Simulation summary

compound	symmetry	observed	theory	heat of formation [eV atom⁻¹]
potassium yttrium magnesium sulfide (KYMgS3)	P2_1/m	-	r²SCAN+rVV10	-1.93
Rb2NpI5Cl	I4mm	-	r²SCAN+rVV10	-1.57
Mo9Ni7P6	P-1	-	r2SCAN	-0.46
gallium hafnium sulfide (GaHfS)	P4/nmm	-	r2SCAN	-1.13
Ca-Y-Ru compound CaYRu4	F-43m	-	r2SCAN	-0.10
Sc-Mg-Pt compound Sc5MgPt6	Immm	-	r2SCAN	-1.25
rubidium plutonium fluoride (Rb3PuF7)	Cm	-	r2SCAN	-3.45
As1 S2 Sc6 Se3	C2/m	-	r2SCAN	-1.90
orthorhombic SiS2	Ibam	formation enthalpy -250 kJ/mol (298 K, thermochemical tables)	r²SCAN+rVV10	-0.75
scandium gallium germanide (Sc8Ga2Ge)	C2/m	-	r2SCAN	-0.43
lanthanum magnesium rhodium boride (La2Mg2Rh4B)	I4/mmm	-	r2SCAN	-0.57
rhodium iridium germanide (Rh2IrGe4)	C2/m	-	r2SCAN	-0.38
Cl8 K2 Se1	C2/m	-	r²SCAN+rVV10	-1.09
cadmium uranium ruthenium oxide (Cd2URuO8)	Cmmm	-	r2SCAN	-1.79
Nb-Pt-Ga compound Nb14PtGa	Cmmm	-	r2SCAN	-0.15
rubidium sodium protactinium telluride (Rb2NaPaTe4)	P2/m	-	r²SCAN+rVV10	-1.17
Hg1 O6 Te1 Ti1	P-31c	-	r2SCAN	-1.66
barium yttrium gallium oxide (BaYGa3O7)	Cmm2	-	r2SCAN	-2.66
Ba2YFe3O8	P4/mmm	-	r²SCAN+U	-2.56
Zr-Cr-Fe compound ZrCrFe	Amm2	-	r2SCAN	0.02
Ca-La-Mg compound CaLaMg17	R3m	-	r2SCAN	-0.06
strontium nickel zinc phosphide (Sr2NiZn2P3)	P6_3/mmc	-	r2SCAN	-0.87
Ti-Pd-Pt compound TiPd3Pt4	I4/mmm	-	r2SCAN	-0.49
thallium silver zinc fluoride (TlAgZnF6)	P-31c	-	r2SCAN	-1.98
Cr3Al8	C2/m	-	r2SCAN	-0.16
scandium zirconium nickel germanide (Sc2ZrNi4Ge4)	Immm	-	r2SCAN	-0.76
MnCoGe	P3m1	-	r2SCAN	-0.18
Ba8Rh3Au2	C2/m	-	r2SCAN	-0.37
Cu1 O7 P2 Sr1	P2_1/c	-	r²SCAN+U	-2.54
Rb2U3TcO12	R-3m	-	r2SCAN	-2.84
Ca-Cu-Zn-Ga compound CaCu4ZnGa2	R-3m	-	r2SCAN	-0.15
barium bismuth neptunium oxide (Ba2BiNpO6)	C2/m	-	r2SCAN	-2.79